DFT results

| Crystal | Space group | Functional | Remark | Bulk modulus K [GPa] | measured |
|---|---|---|---|---|---|
| orthorhombic Al1 V1 | Cmmm, no. 65 | r²SCAN | - | 155 | - |
| tetragonal Co1 Ni2 Pt1 | P4/mmm, no. 123 | SevenNet-0 (machine-learned potential) | - | 210 | - |
| BaCuIn3 | Pm-3m | SOGGA | - | 46 | - |
| monoclinic ordered BiTa0.5Nb0.5O4 | P2, no. 3 | optPBE-vdW | - | 111 | - |
| Sc4Ni3PtSb4 | P-43m | PBEsol | - | 117 | - |
| La3Tl3Se2STe3 | Cm | MACE-MPA-0 (machine-learned potential) | - | 28 | - |
| tetragonal Ag2 Sc3 Zn1 | P4/mmm, no. 123 | r²SCAN | - | 86 | - |
| orthorhombic Li5 Na1 Po2 Te1 | Imm2, no. 44 | PET-MAD-S 1.6 (machine-learned potential) | - | 24 | - |
| tetragonal Al3 Co2 Pd1 | P4/mmm, no. 123 | HSE06 | - | 188 | - |
| tetragonal calcium metatantalate | P4/mmm, no. 123 | LDA | - | 223 | - |
| cubic In1 O1 Y3 | Pm-3m, no. 221 | WC | - | 89 | - |
| rhombohedral Ce1 Ni1 O3 | R-3c, no. 167 | r²SCAN | doubtful | 160 | - |
| monoclinic Cl2 F4 K2 Ti1 | C2/m, no. 12 | SevenNet-0+D3(BJ) (machine-learned potential) | - | 22 | - |
| monoclinic Ag2 In3 Ir1 | P2/m, no. 10 | PBEsol | - | 106 | - |
| monoclinic O6 Pb3 W1 | C2/m, no. 12 | PBEsol | - | 86 | - |
| orthorhombic Ba2 Ca1 F6 | Immm, no. 71 | SevenNet-0 (machine-learned potential) | - | 55 | - |
| monoclinic Ag2 Pd1 Pt3 S6 | C2/m, no. 12 | PBEsol | - | 75 | - |
| tetragonal Ca1 Cl2 I2 Rb2 | I4/mmm, no. 139 | PBEsol | - | 17 | - |
| Cd3HgZn3S7 | R3m | PBEsol | - | 66 | - |
| zincblende gallium nitride | F-43m, no. 216 | PBEsol | - | 188 | GaN (P63mc): bulk modulus = 210 GPa (isotropic average of measured elastic constants) |
| monoclinic Al1 P1 Se3 | C2/m, no. 12 | rVV10 | - | 24 | - |
| tetragonal Nb3 Ta4 | I4/mmm, no. 139 | r²SCAN | - | 191 | - |
| CaPt4Ag | F-43m | PET-MAD-S 1.6 (machine-learned potential) | - | 148 | - |
| CaVPt2Sn | I-4m2 | PET-OMat-S (machine-learned potential) | - | 95 | - |